Compound  Space group  Case  Theory  Remark  Result  expt.
N₃TaTi  Ibca  -  r2SCAN  -  magnetization M 0.00 μ_B/atom  -
CaAg4MgO4  P-3m1  -  r2SCAN  -  crystal density 7.07 g/cm^3; energy above the lowest-energy combination of other phases 112 meV/atom; E_coh per atom 3.89 eV per atom; total density of states (TDOS) at EF 0.31 per eV per atom  -
Ag₃Ge₃Sc₂  Amm2  -  r2SCAN  -  crystal density 7.20 g/cm^3; energy above the lowest-energy combination of other phases 70 meV/atom; E_coh per atom 3.92 eV per atom; total density of states (TDOS) at EF 0.42 per eV per atom  -
I₅YYb  Cmcm  -  r2SCAN+rVV10  the magnetic order is undecided  largest local moment 0.11 Bohr magnetons; μ_0M_s 0.00 T; magnitude of the spin polarisation of the Fermi-level density of states 73 %  -
MnNTi  P4/nmm  double counting: fixed, bands: pbesol, kelvin: 600  PBEsol+DMFT at 600 K with a fixed double counting, paramagnetic  -  DMFT spectral gap in the paramagnetic state 0.0 eV; maximum persistent local moment μ_loc (one Cartesian component, paramagnetic DMFT) 2.14 Bohr magnetons; largest DMFT instantaneous on-site magnetic moment (z component) 2.86 Bohr magnetons  -
GaSe  Pbca  (010) surface  r2SCAN+rVV10  -  valence band maximum below the vacuum level 5.72 eV  GaSe (phase not stated): ionisation energy 5.4 eV
BeCCo₂Mo₃  Fd-3m  -  r2SCAN  -  largest local moment 1.74 Bohr magnetons; μ_0M_s 0.00 T; magnitude of the spin polarisation of the Fermi-level density of states 0.00 %; ferromagnetic stabilization energy relative to the lowest competing magnetic order -18 meV per magnetic atom  -
F₃Mn  C2/c  -  r2SCAN+U  -  atomic volume 12.7 Å³/atom  volume 12.55 Å³/atom (diffraction)
Ba3Sr4La3Gd3NiTe12  P1  -  r2SCAN  -  bulk modulus K 34 GPa  -
As₂GeS₅  P-1  -  r2SCAN+rVV10  -  atomic volume 25.8 Å³/atom  -
InS₅TaTl₂  P-1  -  r2SCAN  -  crystal density 5.75 g/cm^3; energy above the lowest-energy combination of other phases 24 meV/atom; E_coh per atom 4.08 eV per atom  -
Ta3SiBi2  C2/m  -  r2SCAN+rVV10  -  crystal density 12.52 g/cm^3; energy above the lowest-energy combination of other phases 115 meV/atom; E_coh per atom 6.03 eV per atom; total density of states (TDOS) at EF 0.44 per eV per atom  -
GeHf₂O₆  P-31c  -  r2SCAN  -  E_form -3.02 eV per atom  -
Al₂O₅Si  C2/c  (10-1)-oriented surface  r2SCAN  -  γ_surf 1.55 J/m2  -
La2Ni  C2/m  -  r2SCAN  -  magnetization M 0.14 μ_B/atom  -
Zn3Sb2P4  P-1  no spin  r2SCAN+rVV10  -  atomic volume 23.2 Å³/atom  -
AlAs₃Ca₃  Pnma  -  r2SCAN  -  crystal density 3.60 g/cm^3; energy above the lowest-energy combination of other phases -32 meV/atom; E_coh per atom 3.91 eV per atom  -
Ca₂S₄Sn  Fd-3m  -  r2SCAN+rVV10  -  E_form -1.54 eV per atom  -
Ca3V2O7  Cmc21  -  r2SCAN+U  -  shear modulus 59 GPa; modulus of elasticity 158 GPa  -
BHf₃  Pnma  -  r2SCAN  the magnetic order is undecided  magnetization M 0.08 μ_B/atom  -
Cu₅S₄Y  P-31m  -  r2SCAN+rVV10  -  calculated band gap 1.29 eV  -
GeO₃Ti  R-3  -  r2SCAN+rVV10  -  bulk modulus K 49 GPa  -
VO  Pmmn  -  r2SCAN  -  shear modulus 99 GPa; modulus of elasticity 252 GPa  -
Mg₂ScSi₂  P-1  -  r2SCAN  -  crystal density 2.42 g/cm^3; energy above the lowest-energy combination of other phases 117 meV/atom; E_coh per atom 3.71 eV per atom; total density of states (TDOS) at EF 0.23 per eV per atom  -
CCr₆  P4/mmm  -  r2SCAN  -  E_form 0.03 eV per atom  -
VOF  P2/m  -  r2SCAN+U  -  calculated minimum direct band gap 1.00 eV  -
AlB₂₃Si₅  P1  -  diffusion Monte Carlo on cohesion (with LDA's fixed nodes)  -  DMC atomization energy per atom 5.72 eV per atom  -
Mn3Ru4Ir9  R-3m  -  r2SCAN  -  bulk modulus K 293 GPa  -
Ni₂Sc₂Te₅  P-1  -  r2SCAN+rVV10  -  atomic volume 26.1 Å³/atom  -
InAlSe2S  Cmc21  -  r2SCAN+rVV10  -  magnetization M 0.00 μ_B/atom  -
N₄Nb₂ScZn  R3m  -  the learned potential PET-MAD, at its own relaxed structure and not DFT's  -  MLIP-relaxed volume 10.96 Å³/atom; formation energy ΔEf with structures relaxed and evaluated by a machine-learned interatomic potential -1.284 eV per atom; ΔE_MLIP vs. competing phases (all phases MLIP-relaxed) 56 meV/atom  -
BaLu2Se4  Pnma  -  r2SCAN  -  atomic volume 27.9 Å³/atom  volume 27.54 Å³/atom (293 K, diffraction)